Simulation summary

DFT (PBEsol) gives CuAl2-type AgIn2 (-3% biaxial strain in the (110) plane) (remark: without LO-TO splitting) a highest phonon wavenumber at q = 0 (without LO–TO splitting) of 198 cm^-1. DFT (PBEsol) gives hexagonal HfIrGe (No. 187) a cell volume per atom of 16.2 Å^3/atom. DFT-LDA gives monoclinic Cd2ZnSe3 (No. 9) a calculated energy band gap of 0.44 eV. Experimentally, Cd2ZnSe3 (alloy, P63mc) has a band gap of 1.99 eV (295 K, photoluminescence). PET-OMAD-S (machine-learned potential) predicts that Cd2Sn2P3Sb (C2) has a K0 of 56 GPa. HSE06 hybrid DFT predicts that cubic Li6NO5I (No. 216) has a calculated energy band gap of 5.88 eV. AM05 gives orthorhombic HZnOF (No. 62) a cell volume per atom of 9.4 Å^3/atom. In experiments on HZnOF (Pnma), the volume is 9.38 Å³/atom (diffraction). r2SCAN+D3(BJ) gives KInGe2O6 (C2/c) (remark: doubtful: it includes the strain energy of another functional's geometry) an E_form of -1.95 eV atom⁻¹. r2SCAN meta-GGA gives orthorhombic Mg2PbGeN4 (No. 31) (on the lattice of Mg2SnGeN4) a wavenumber of the lowest-lying optical phonon at the Brillouin zone centre (negative if imaginary) of 74.40 cm^-1.